First-principles data

compound, symmetry, case, measured, method, remark, result
B1 lithium fluoride, -, using the r²SCAN-relaxed structure, volume = 8.17 Å³/atom (diffraction), AFQMC, "in a supercell of 8 atoms, carried to the infinite crystal by the RPA", mean atomic volume 8.0 Å3/atom
Ca2ZnSi2O7, P-421m, -, -, hybrid DFT (HSE06), -, electronic contribution to the dielectric constant 2.76
Eu (europium), "Im-3m, no. 229", -, -, vdW-DF2, -, elastic stiffness c33 19.2 GPa; elastic stiffness c44 17.4 GPa; elastic stiffness c66 17.4 GPa
wolframite InTaO4, P2/c, -, "bulk modulus = 179 GPa (powder, X-ray diffraction under pressure)", DFT-PBEsol, -, incompressibility 181 GPa
Sr4V2O4(Se2O5)(SeO3)4, "Fdd2, no. 43", -, "volume = 14.90 Å³/atom (296 K, diffraction)", hybrid DFT (HSE06), -, mean atomic volume 15.6 Å3/atom
Ti2AlN MAX phase, -, -, "bulk modulus = 169 GPa (powder, synchrotron X-ray diffraction in a diamond anvil cell to about 50 GPa)", DFT (LDA), -, incompressibility 174 GPa
SbTeI (antimony telluroiodide), "C2/m, no. 12", -, "a = 13.698, b = 4.229, c = 9.191 Å (monoclinic, single crystal, single-crystal XRD, on the paper's own axes)", DFT-PBE, -, lattice parameter a 15.063 Å; b-axis lattice constant 4.301 Å; unit-cell edge length c 9.827 Å; unit cell parameter beta 131.48 deg
CsSc(SeO3)2, "Pnma, no. 62", -, "volume = 17.12 Å³/atom (298 K, diffraction)", r2SCAN+D4, -, mean atomic volume 17.0 Å3/atom
cubic Laves phase lanthanum dialuminide, "Fd-3m, no. 227", -, a = 8.16 Å (C15 (Cu2Mg type)), DFT (LDA), -, lattice parameter a 7.992 Å
CaMn2O4, Pbcm, -, -, DFT-PBE, -, ΔEf -2.10 eV atom⁻¹
trirutile cobalt tantalate, -, -, "band gap = 3.22 eV (trirutile, powder, UV-Vis diffuse reflectance)", r2SCAN0, -, calculated lowest direct bandgap 5.12 eV
Rb2AgVS4 (rubidium silver vanadium sulfide), "Fddd, no. 70", -, "a = 5.82, b = 13.359, c = 23.184 Å (diffraction, on the paper's own axes)", BLYP, -, lattice parameter a 6.001 Å; b-axis lattice constant 14.149 Å; unit-cell edge length c 24.353 Å